DFT results

Task: estimate the PBEsol on HSE06 bands with spin–orbit coupling result for AlB2N3 in I-4m2, #119.
Answer: electron mobility averaged over all directions at room temperature 584.3 cm²/(V s), ab-plane electron mobility μ_e at room temperature 539.4 cm²/(V s), 300 K electron mobility along the crystallographic c-axis 674.1 cm²/(V s), 300 K electron mobility averaged within the strain plane 606.8 cm²/(V s), cross-plane electron mobility (normal to the strained plane, 300 K) 539.4 cm²/(V s) and μ_p at room temperature (isotropic average) 87.02 cm²/(V s)

Task: estimate the PBEsol on HSE06 bands with spin–orbit coupling result for MgGeTe2 in R-3m.
Answer: electron mobility averaged over all directions at room temperature 245.3 cm²/(V s), ab-plane electron mobility μ_e at room temperature 239.0 cm²/(V s), 300 K electron mobility along the crystallographic c-axis 257.8 cm²/(V s), μ_p at room temperature (isotropic average) 35.92 cm²/(V s), basal-plane μ_p at room temperature 35.12 cm²/(V s) and μ_h along c at room temperature 37.51 cm²/(V s)

Task: estimate the PBEsol on HSE06 bands with spin–orbit coupling result for zincblende ZnSe in F-43m, #216 (+4.5% uniaxial strain along [110]).
Answer: electron mobility averaged over all directions at room temperature 701.5 cm²/(V s), μ_n (∥ stress, 300 K) 706.7 cm²/(V s), average μ_e perpendicular to the stress direction at room temperature 698.9 cm²/(V s), μ_p at room temperature (isotropic average) 88.84 cm²/(V s), hole mobility along the stress direction at room temperature 55.39 cm²/(V s) and average hole mobility perpendicular to the stress at room temperature 105.6 cm²/(V s)
In experiments on unstrained ZnSe (F-43m), the electron mobility is 0.054 m²/(V s) (300 K, Hall mobility, highest value) and the hole mobility is 28 cm²/(V s) (298 K).

Task: estimate the PBEsol on HSE06 bands with spin–orbit coupling result for Mg3ZnO4 in Pm-3m (-3% uniaxial strain along [111]).
Answer: electron mobility averaged over all directions at room temperature 331.9 cm²/(V s), μ_n (∥ stress, 300 K) 323.2 cm²/(V s) and average μ_e perpendicular to the stress direction at room temperature 336.3 cm²/(V s)

Q: What does PBEsol on HSE06 bands with spin–orbit coupling give for the beryllium zinc sulfide BeZnS2 in P3m1, #156 (-3% uniaxial strain along [1-100])?
A: The electron mobility averaged over all directions at room temperature is 103.2 cm²/(V s), the μ_n (∥ stress, 300 K) is 60.46 cm²/(V s), the average μ_e perpendicular to the stress direction at room temperature is 124.6 cm²/(V s), the μ_p at room temperature (isotropic average) is 72.30 cm²/(V s), the hole mobility along the stress direction at room temperature is 132.8 cm²/(V s) and the average hole mobility perpendicular to the stress at room temperature is 42.07 cm²/(V s).

Task: estimate the PBEsol on HSE06 bands with spin–orbit coupling result for the calcium silicide Ca2Si in Fm-3m, #225 (+1.5% uniaxial strain along [001]).
Answer: electron mobility averaged over all directions at room temperature 152.6 cm²/(V s), μ_n (∥ stress, 300 K) 138.7 cm²/(V s) and average μ_e perpendicular to the stress direction at room temperature 159.5 cm²/(V s)

Task: estimate the PBEsol on HSE06 bands with spin–orbit coupling result for CsGaAsH in P3m1, #156.
Answer: electron mobility averaged over all directions at room temperature 850.4 cm²/(V s), ab-plane electron mobility μ_e at room temperature 1165 cm²/(V s) and 300 K electron mobility along the crystallographic c-axis 220.1 cm²/(V s)

Q: What does PBEsol on HSE06 bands with spin–orbit coupling give for AlBN2 in R3m, #160 (+1.5% shear strain between [1-100] and [0001])?
A: The electron mobility averaged over all directions at room temperature is 258.3 cm²/(V s).

Q: What does PBEsol on HSE06 bands with spin–orbit coupling give for the magnesium zinc oxide Mg2ZnO3 in Immm, #71 (-0.8% uniaxial strain along [001])?
A: The electron mobility averaged over all directions at room temperature is 245.0 cm²/(V s), the μ_n (∥ stress, 300 K) is 249.7 cm²/(V s) and the average μ_e perpendicular to the stress direction at room temperature is 242.6 cm²/(V s).

Q: What does PBEsol on HSE06 bands with spin–orbit coupling give for B4P2AsSb in P-4m2, #115 (-3% uniaxial strain along [001]) (remark: doubtful)?
A: The electron mobility averaged over all directions at room temperature is 1572 cm²/(V s), the μ_n (∥ stress, 300 K) is 264.8 cm²/(V s), the average μ_e perpendicular to the stress direction at room temperature is 2225 cm²/(V s), the μ_p at room temperature (isotropic average) is 3007 cm²/(V s), the hole mobility along the stress direction at room temperature is 3026 cm²/(V s) and the average hole mobility perpendicular to the stress at room temperature is 2997 cm²/(V s).

Q: What does PBEsol on HSE06 bands with spin–orbit coupling give for chalcopyrite ZnGeN2 (-1% biaxial strain in the (001) plane)?
A: The electron mobility averaged over all directions at room temperature is 1145 cm²/(V s), the 300 K electron mobility averaged within the strain plane is 1112 cm²/(V s), the cross-plane electron mobility (normal to the strained plane, 300 K) is 1210 cm²/(V s), the μ_p at room temperature (isotropic average) is 74.99 cm²/(V s), the average hole mobility in the strained plane at room temperature is 68.71 cm²/(V s) and the 300 K hole mobility in the direction normal to the strained plane is 87.56 cm²/(V s).
Measurements on ZnGeN2 (alloy, P63mc) find an electron mobility of 17 cm²/(V s) (film, 295 K, Hall mobility, Hall effect).

Task: estimate the PBEsol on HSE06 bands with spin–orbit coupling result for wurtzite CdS in P63mc (+0.5% uniaxial strain along [1-100]).
Answer: electron mobility averaged over all directions at room temperature 387.2 cm²/(V s), μ_n (∥ stress, 300 K) 395.9 cm²/(V s), average μ_e perpendicular to the stress direction at room temperature 382.9 cm²/(V s), μ_p at room temperature (isotropic average) 24.90 cm²/(V s), hole mobility along the stress direction at room temperature 22.90 cm²/(V s) and average hole mobility perpendicular to the stress at room temperature 25.90 cm²/(V s)
In experiments on unstrained CdS (P63mc), the electron mobility is 0.034 m²/(V s) (300 K, pure) and the hole mobility is 0.005 m²/(V s) (300 K, pure).

Q: What does PBEsol on HSE06 bands with spin–orbit coupling give for wurtzite BP (remark: doubtful)?
A: The electron mobility averaged over all directions at room temperature is 3582 cm²/(V s), the ab-plane electron mobility μ_e at room temperature is 2841 cm²/(V s), the 300 K electron mobility along the crystallographic c-axis is 5063 cm²/(V s), the 300 K electron mobility averaged within the strain plane is 3952 cm²/(V s), the cross-plane electron mobility (normal to the strained plane, 300 K) is 2841 cm²/(V s) and the μ_p at room temperature (isotropic average) is 2002 cm²/(V s).
Experimentally, BP (F-43m) has an electron mobility of 120 cm²/(V s) (300 K, drift mobility, purest material). Experimentally, BP (sphalerite, low-temperature, F-43m) has a hole mobility of 70 cm²/(V s) (298 K). Experimentally, BP (zincblende, F-43m) has an electron mobility of 120 cm²/(V s) (300 K, drift mobility) and an electron mobility of 40 cm²/(V s) (300 K, approximate).

Task: estimate the PBEsol on HSE06 bands with spin–orbit coupling result for NaLiZnS2 in P3m1.
Answer: electron mobility averaged over all directions at room temperature 163.8 cm²/(V s), ab-plane electron mobility μ_e at room temperature 180.8 cm²/(V s) and 300 K electron mobility along the crystallographic c-axis 129.8 cm²/(V s)

Q: What does PBEsol on HSE06 bands with spin–orbit coupling give for the strontium calcium phosphide SrCa2P2 in P-3m1, #164?
A: The electron mobility averaged over all directions at room temperature is 30.56 cm²/(V s), the ab-plane electron mobility μ_e at room temperature is 32.91 cm²/(V s), the 300 K electron mobility along the crystallographic c-axis is 25.86 cm²/(V s), the μ_p at room temperature (isotropic average) is 15.16 cm²/(V s), the basal-plane μ_p at room temperature is 6.968 cm²/(V s) and the μ_h along c at room temperature is 31.56 cm²/(V s).

Task: estimate the PBEsol on HSE06 bands with spin–orbit coupling result for AgBS2 in I-42d (-2% biaxial strain in the (001) plane).
Answer: electron mobility averaged over all directions at room temperature 319.8 cm²/(V s), 300 K electron mobility averaged within the strain plane 309.4 cm²/(V s), cross-plane electron mobility (normal to the strained plane, 300 K) 340.6 cm²/(V s), μ_p at room temperature (isotropic average) 64.45 cm²/(V s), average hole mobility in the strained plane at room temperature 73.62 cm²/(V s) and 300 K hole mobility in the direction normal to the strained plane 46.12 cm²/(V s)

Task: estimate the PBEsol on HSE06 bands with spin–orbit coupling result for Ga3PAsSb in Imm2, #44.
Answer: electron mobility averaged over all directions at room temperature 6693 cm²/(V s) and μ_p at room temperature (isotropic average) 1265 cm²/(V s)

Task: estimate the PBEsol on HSE06 bands with spin–orbit coupling result for the zinc aluminum selenide ZnAl2Se4 in P-42m, #111.
Answer: electron mobility averaged over all directions at room temperature 399.5 cm²/(V s), ab-plane electron mobility μ_e at room temperature 403.6 cm²/(V s), 300 K electron mobility along the crystallographic c-axis 391.2 cm²/(V s), μ_p at room temperature (isotropic average) 20.97 cm²/(V s), basal-plane μ_p at room temperature 23.85 cm²/(V s) and μ_h along c at room temperature 15.21 cm²/(V s)

Task: estimate the PBEsol on HSE06 bands with spin–orbit coupling result for Sc2Se2Te in Immm, #71 (+1% biaxial strain in the (100) plane).
Answer: electron mobility averaged over all directions at room temperature 53.54 cm²/(V s), 300 K electron mobility averaged within the strain plane 59.69 cm²/(V s), cross-plane electron mobility (normal to the strained plane, 300 K) 41.24 cm²/(V s), μ_p at room temperature (isotropic average) 193.0 cm²/(V s), average hole mobility in the strained plane at room temperature 135.4 cm²/(V s) and 300 K hole mobility in the direction normal to the strained plane 308.1 cm²/(V s)

Q: What does PBEsol on HSE06 bands with spin–orbit coupling give for BeCdSeTe in Pmm2, #25 (+0.5% uniaxial strain along [001])?
A: The electron mobility averaged over all directions at room temperature is 471.5 cm²/(V s), the μ_n (∥ stress, 300 K) is 476.6 cm²/(V s), the average μ_e perpendicular to the stress direction at room temperature is 468.9 cm²/(V s), the μ_p at room temperature (isotropic average) is 126.2 cm²/(V s), the hole mobility along the stress direction at room temperature is 88.12 cm²/(V s) and the average hole mobility perpendicular to the stress at room temperature is 145.3 cm²/(V s).

Q: What does PBEsol on HSE06 bands with spin–orbit coupling give for GaBP2 in P-4m2, #115 (at 8 GPa) (remark: doubtful)?
A: The electron mobility averaged over all directions at room temperature is 1755 cm²/(V s), the ab-plane electron mobility μ_e at room temperature is 1315 cm²/(V s), the μ_p at room temperature (isotropic average) is 1001 cm²/(V s) and the μ_h along c at room temperature is 1143 cm²/(V s).

Q: What does PBEsol on HSE06 bands with spin–orbit coupling give for ordered Si0.5Ge0.5 in Imm2, #44 (at 0.5 GPa) (remark: doubtful)?
A: The electron mobility averaged over all directions at room temperature is 4798 cm²/(V s) and the μ_p at room temperature (isotropic average) is 1733 cm²/(V s).

Task: estimate the PBEsol on HSE06 bands with spin–orbit coupling result for ordered Mg0.5Zn0.5O in R-3m, #166 (+1.6% uniaxial strain along [0001]).
Answer: electron mobility averaged over all directions at room temperature 214.2 cm²/(V s), μ_n (∥ stress, 300 K) 219.4 cm²/(V s) and average μ_e perpendicular to the stress direction at room temperature 211.6 cm²/(V s)

Task: estimate the PBEsol on HSE06 bands with spin–orbit coupling result for wurtzite BeO in P63mc (-1.5% biaxial strain in the (11-20) plane).
Answer: electron mobility averaged over all directions at room temperature 419.6 cm²/(V s), 300 K electron mobility averaged within the strain plane 410.8 cm²/(V s) and cross-plane electron mobility (normal to the strained plane, 300 K) 437.3 cm²/(V s)

Task: estimate the PBEsol on HSE06 bands with spin–orbit coupling result for HfAuAl in F-43m.
Answer: electron mobility averaged over all directions at room temperature 365.6 cm²/(V s) and μ_p at room temperature (isotropic average) 40.43 cm²/(V s)

Task: estimate the PBEsol on HSE06 bands with spin–orbit coupling result for zinc-blende BeS in F-43m.
Answer: electron mobility averaged over all directions at room temperature 511.3 cm²/(V s), μ_n (∥ stress, 300 K) 511.3 cm²/(V s), average μ_e perpendicular to the stress direction at room temperature 511.3 cm²/(V s), μ_p at room temperature (isotropic average) 138.1 cm²/(V s), hole mobility along the stress direction at room temperature 138.1 cm²/(V s) and average hole mobility perpendicular to the stress at room temperature 138.1 cm²/(V s)

Q: What does PBEsol on HSE06 bands with spin–orbit coupling give for ordered Sc0.5Al0.5N in R-3m, #166?
A: The electron mobility averaged over all directions at room temperature is 435.6 cm²/(V s), the ab-plane electron mobility μ_e at room temperature is 484.7 cm²/(V s), the 300 K electron mobility along the crystallographic c-axis is 337.5 cm²/(V s), the 300 K electron mobility averaged within the strain plane is 484.7 cm²/(V s) and the cross-plane electron mobility (normal to the strained plane, 300 K) is 337.5 cm²/(V s).

Q: What does PBEsol on HSE06 bands with spin–orbit coupling give for TiGe3C4 in R3m, #160?
A: The electron mobility averaged over all directions at room temperature is 152.7 cm²/(V s), the ab-plane electron mobility μ_e at room temperature is 217.5 cm²/(V s), the 300 K electron mobility along the crystallographic c-axis is 23.12 cm²/(V s), the μ_p at room temperature (isotropic average) is 135.7 cm²/(V s), the basal-plane μ_p at room temperature is 187.7 cm²/(V s) and the μ_h along c at room temperature is 31.53 cm²/(V s).

Q: What does PBEsol on HSE06 bands with spin–orbit coupling give for the yttrium palladium arsenide YPdAs in F-43m, #216?
A: The electron mobility averaged over all directions at room temperature is 97.73 cm²/(V s) and the μ_p at room temperature (isotropic average) is 1278 cm²/(V s).

Q: What does PBEsol on HSE06 bands with spin–orbit coupling give for ordered Mg0.25Zn0.75Se in P-43m, #215?
A: The electron mobility averaged over all directions at room temperature is 568.2 cm²/(V s) and the μ_p at room temperature (isotropic average) is 46.37 cm²/(V s).

Task: estimate the PBEsol on HSE06 bands with spin–orbit coupling result for Zn2SiO4 in I-42m (+1% uniaxial strain along [001]).
Answer: electron mobility averaged over all directions at room temperature 91.16 cm²/(V s), μ_n (∥ stress, 300 K) 93.46 cm²/(V s) and average μ_e perpendicular to the stress direction at room temperature 90.01 cm²/(V s)

Task: estimate the PBEsol on HSE06 bands with spin–orbit coupling result for ZnGaAsS in R3m, #160 (+2.25% biaxial strain in the (0001) plane).
Answer: electron mobility averaged over all directions at room temperature 1318 cm²/(V s), 300 K electron mobility averaged within the strain plane 1386 cm²/(V s), cross-plane electron mobility (normal to the strained plane, 300 K) 1180 cm²/(V s), μ_p at room temperature (isotropic average) 238.5 cm²/(V s), average hole mobility in the strained plane at room temperature 331.4 cm²/(V s) and 300 K hole mobility in the direction normal to the strained plane 52.60 cm²/(V s)